Simulation summary

## Bi2TeSe (space group R-3m)
SevenNet-0 (machine-learned potential) results
remark: doubtful: it relaxed to a cell whose proportions differ from the given one's by over 8%
E_f: -0.15 eV/atom

## B6N5Sb (space group Cm)
DFT (PBEsol) results
E_f: -0.53 eV/atom

## SrZrO2Te (space group P4/mmm)
DFT (PBE) results
E_f: -2.19 eV/atom

## Heusler Ni2MnIn
DFT (PBEsol) results
E_f: -0.09 eV/atom
lab value: formation enthalpy = -98 kJ/mol, or -0.254 eV per atom (give or take 0.021, by direct reaction calorimetry)

## SiSn (space group Fm-3m)
DFT-LDA results
E_f: 0.27 eV/atom

## sodium tantalum niobium oxide (Na2TaNbO6) (space group R-3)
DFT (PBEsol) results
E_f: -2.66 eV/atom

## calcium nickel fluoride (CaNi2F8) (space group I422)
PBE+U results
E_f: -2.45 eV/atom

## indium gallium aluminum arsenide (In2Ga4AlAs7) (space group Imm2)
DFT (PBE) results
remark: doubtful: it includes the strain energy of another functional's geometry
E_f: -0.30 eV/atom

## Pb2TiHfO6 (space group Pmm2)
SevenNet-0 (machine-learned potential) results
E_f: -2.47 eV/atom

## TiSnSe4 (space group P-3m1)
r²SCAN+D3(BJ)-ATM results
remark: doubtful: it includes the strain energy of another functional's geometry
E_f: -0.83 eV/atom

## Mg2Cu4S3Se3 (space group P3m1)
PET-MAD-S 1.6 (machine-learned potential) results
E_f: -0.60 eV/atom

## YAu2 (space group I4/mmm)
DFT (PBEsol) results
E_f: -0.90 eV/atom
lab value: formation enthalpy = -253.8 kJ/mol (high-temperature direct synthesis calorimetry)

## indium scandium nitride (InScN2) (space group P3m1)
PET-MAD-S 1.6 (machine-learned potential) results
E_f: -1.02 eV/atom

## Al3Te2S (space group P-3m1)
DFT (r2SCAN) results
E_f: -0.27 eV/atom

## PbMnO2 (space group R-3m)
DFT (PBE) results
E_f: -1.14 eV/atom

## TiSiO4 (space group P-3m1)
DFT (PBE) results
E_f: -2.85 eV/atom

## TiNi2Au intermetallic (space group Fm-3m)
DFT (r2SCAN) results
E_f: -0.28 eV/atom

## GaAl intermetallic (space group Pm-3m)
DFT (PBE) results
E_f: 0.08 eV/atom

## AgPbSn (space group Fmmm)
DFT (PBEsol) results
E_f: -0.01 eV/atom

## GeZr2O6 (space group I4/mmm)
SevenNet-l3i5 (machine-learned potential) results
E_f: -2.48 eV/atom

## tungsten molybdenum oxide (W3MoO12) (space group Pmm2)
DFT (PBEsol) results
E_f: -2.14 eV/atom

## Mn5Co3 intermetallic (space group Im-3m)
WC results
remark: doubtful: it includes the strain energy of another functional's geometry
E_f: 0.04 eV/atom

## Nb2W2Se5Te3 (space group P3m1)
DFT-LDA results
remark: doubtful: it includes the strain energy of another functional's geometry
E_f: -0.52 eV/atom

## ruthenium silicide (Ru2Si) (space group Pnma)
DFT (PBEsol) results
E_f: -0.43 eV/atom

## zirconium selenide (ZrSe2) (space group Fm-3m)
SevenNet-0 (machine-learned potential) results
remark: doubtful: it includes the strain energy of another functional's geometry
E_f: -1.18 eV/atom

## niobium molybdenum sulfide (NbMoS4), sheet
DFT (PBE) results
E_f: -0.96 eV/atom

## Pb3Sn2O7 (space group Cmcm)
DFT (PBEsol) results
E_f: -1.41 eV/atom

## magnesium tin oxide (MgSnO3) (space group I4/mcm)
SevenNet-0 (machine-learned potential) results
E_f: -1.78 eV/atom

## nickel cobalt boride (NiCoB2) (space group I-4m2)
DFT (PBE) results
E_f: -0.32 eV/atom

## K6PAs (space group P-6m2)
PBE+D3(BJ) results
E_f: -0.32 eV/atom

## GeBiSbTe4 (space group R-3m)
r²SCAN+rVV10 results
remark: doubtful: it includes the strain energy of another functional's geometry
E_f: -0.14 eV/atom

## calcium titanium ruthenium oxide (Ca2TiRuO6) (space group Pmm2)
revTPSS results
remark: doubtful: it includes the strain energy of another functional's geometry
E_f: -2.41 eV/atom